Calculated properties

brookite TiO2; GGA-PBE (remark: without LO-TO splitting); highest zone-center phonon frequency: 823 cm-1; vs expt.: TiO2 (rutile, P42/mnm): highest zone-centre phonon = 826 cm⁻¹ (Raman)
TaSbO5 [Pm], (001) biaxial strain, ε = -1.5%; GGA-PBEsol (remark: without LO-TO splitting); highest zone-center phonon frequency: 938 cm-1